Computed values

| Crystal | Symmetry | Case | Method | Calculated VBM–CBM gap [eV] | expt. |
|---|---|---|---|---|---|
| ZrCu2Cd | Fm-3m | same cell size and shape as ZrCu2Ga | HSE06 | 0.0 | - |
| ICl3 | P-1 | P = 4 GPa | LDA | 1.3 | - |
| Cd4Hg2Se2TeS3 | C2 | P = 6 GPa | DSH+SOC | 1.4 | - |
| ordered Ga0.75Al0.25P0.25Sb0.75 | Cm | - | B1WC | 0.8 | - |
| Ca2HgNSb | P4/mmm | - | LDA (VWN) | 0.0 | - |
| anatase TiO2 | I41/amd | - | rVV10 | 2.0 | optical gap = 3.2 eV (the edge, not the first allowed direct transition, at room temperature, by optical absorption) |
| CsRbCd2P2 | P4mm | +1.6% biaxial strain in the (001) plane, other dimensions held | PBEsol0+SOC | 1.7 | - |
| SnSi2Ge3 | I-4m2 | -1% uniaxial strain along [001] | r2SCAN-L | 0.4 | - |